Simulation summary

When a nanosheet of orthorhombic GeSe (4L) is calculated with rev-vdW-DF2, the cleavage energy E_cl is 0.49 J m-2.
When monoclinic Na3BSe3 in C2/c is calculated with PET-OMat-S (machine-learned potential), the ΔE_f is -0.80 eV per atom.
As measured, SnSSe (alloy, P-3m1) has a band gap of 1.59 eV (nanostructure, diffuse reflectance). We ran PBE+D3(BJ) on hexagonal SnSSe in P6_3mc (+1.6% biaxial strain in the (0001) plane, indexed on the ordered cell) and found that its calculated largest gap near E_F is 0.403 eV and its calculated energy separation between the highest filled and lowest empty states is 0.403 eV.
When the (100) surface of AlGa2P3 in Cmc21 (5.8 Å film) is calculated with rSCAN, the ionization potential (IP) is 6.02 eV.
We ran PET-MAD-S 1.6 (machine-learned potential) on the (11-20) surface of MgZnSe2 in P3m1 (4.1 Å film) and found that its surface energy is 0.39 J m-2.
We ran GGA-PBEsol on TiNbMn2Fe2 in Cmc21 (remark: doubtful: it includes the strain energy of another functional's geometry) and found that its formation energy referenced to the P63mc phases of TiNbFe4 and TiNbMn4 is 5.555 meV atom⁻¹.
When orthorhombic Ca5Si3 in Fmmm is calculated with GGA-PBEsol, the lattice parameter along the a axis is 10.68 Å, the b-axis lattice constant is 10.69 Å and the c-axis lattice parameter is 14.58 Å.
When the Fe_Cu defect in krutaite (CuSe2) (1 out of 8) is calculated with GGA-PBEsol (remark: doubtful), the energy of substitution is -0.97 eV.
We ran GGA-PBEsol on the Zr_Nb defect in cubic pyrochlore Nb2Ca2O7 (1 out of 8) and found that its calculated energy separation between the highest filled and lowest empty states is 0.000 eV.
When Sn substituting for In (site 4 of 5) in In5AlN6 in Cm (1 in 15) is calculated with GGA-PBEsol, the energy of substitution is 0.25 eV.
We ran GGA-PBEsol on the orthorhombic AgLi2Cl3(010) surface in Immm (13.1 Å thick) and found that its mean nearest-neighbor separation is 2.534 Å, its geometric slab thickness excluding atomic radii is 10.59 Å and its smallest interatomic separation is 2.427 Å.
In experiments on CsH (rock-salt, Fm-3m), the formation enthalpy is -54.2 kJ/mol (298 K). We ran GGA-PBEsol on CsCl-type CsH (remark: doubtful: it includes the strain energy of another functional's geometry) and found that its ΔE_f is -0.18 eV per atom.
When a nanosheet of monoclinic ReMoNbS6 in Cm (2L) is calculated with PBE0 (remark: doubtful), the CBM depth below vacuum is 4.17 eV.
When the monoclinic PtPdNa4As4(100) surface in C2/m (6.8 Å thick) is calculated with GGA-PBE, the mean nearest-neighbor separation is 2.712 Å, the geometric slab thickness excluding atomic radii is 5.098 Å and the smallest interatomic separation is 2.489 Å.
When the neutral O_i defect in α-Bi2SeO5 in Aem2 (32 atoms per supercell) is calculated with PBE+D3(BJ), the largest displacement of a host atom is 0.499 Å.
We ran PET-OMat-S (machine-learned potential) on the S_N defect in hexagonal Sc3NTe3 in P-62m (1 out of 4) and found that its energy of substitution is 0.60 eV.
In the lab, SnS2 (P-3m1) shows an electron affinity of 4.16 eV (single crystal, 300 K, slight surface contamination, possible band bending, XPS and IPES). When a nanosheet of 4H-SnS2 in P6_3mc (1 ML) is calculated with HSE06@PBE, the CBM depth below vacuum is 4.93 eV.
When tetragonal Bi5SrBaSb in P4/mmm is calculated with GGA-PBEsol, the density is 9.197 g/cm³, the mean nearest-neighbor separation is 3.494 Å, the lattice parameter along the a axis is 4.941 Å, the c-axis lattice parameter is 10.29 Å, the average distance from Bi to its 12 nearest neighbors is 3.539 Å and the average distance from Sb to its 12 nearest neighbors is 3.559 Å.
When the neutral V_N defect in tetragonal ZrHfN2 in I4_1/amd (32-atom simulation cell, with respect to the elemental phases) is calculated with GGA-PBE, the E_f is 3.12 eV.
We ran LDA+U on the (001) surface of MoO2 in Fd-3m (8.1 Å film) (remark: doubtful: it includes the strain energy of another functional's geometry) and found that its surface energy is 0.05 J m-2.
When the neutral V_Si defect (site 3 of 6) in trigonal Si6CGe5 in P3m1 (36-atom simulation cell, with respect to the elemental phases) is calculated with GGA-PBE, the E_f is 2.15 eV.
When the neutral V_Nb defect in δ′-NbN in P6_3/mmc (supercell of 36 atoms, under nitrogen-rich conditions) is calculated with LDA (remark: doubtful: it includes the strain energy of another functional's geometry), the E_f is -0.58 eV.
We ran r²SCAN on the C_As defect in trigonal AlGa2P2As in P3m1 (1 out of 4) and found that its lattice parameter along the a axis is 3.841 Å, its c-axis lattice parameter is 9.433 Å, its avg. dopant–NN distance (4 neighbors) is 2.022 Å and its volume change per atom is -5.036 %.
When the rhombohedral SnSi3(11-20) surface in R3m (hydrogen-terminated film, 6.0 Å thick) is calculated with HSE06@PBE, the CBM depth below vacuum is 3.09 eV.
Measurements on ZrO2 (monoclinic, P21/c) find a smallest direct gap of 5.3 eV (electron energy loss spectroscopy). When anatase-type ZrO2 in I41/amd is calculated with HSE06@PBE, the calculated smallest direct gap is 6.144 eV.
When hexagonal Pt5Ca in P6/mmm is calculated with WC, the DOS near E_F (about ±0.4 eV) is 0.664 states/eV per atom.
When the neutral Ta_Nb defect in trigonal NbTaVC3 in P3m1 (24-atom simulation cell, with respect to the elemental phases) is calculated with GGA-PBEsol, the E_f is -0.15 eV.
When the rhombohedral CdPbTe2(11-20) surface in R-3m (9.0 Å thick) is calculated with BLYP, the ionization potential (IP) is 4.58 eV.
When rhombohedral AlGaSc2O6 in R3 is calculated with WC, the electron effective mass m* is 0.59 m0.
We ran PBE0 on a neutral N vacancy (3-fold site) in NaSi2N3 in Cm (36-atom cell) (remark: doubtful) and found that its calculated largest gap near E_F is 2.337 eV.
When the orthorhombic MoHfN2(100) surface in Pnnm (5.0 Å thick) is calculated with LDA (remark: doubtful: it includes the strain energy of another functional's geometry), the surface energy is 2.60 J m-2.
When a nanosheet of monoclinic SnTiS4 in P2/m (3L) is calculated with PBE+D3(BJ), the cleavage energy E_cl is 0.44 J m-2.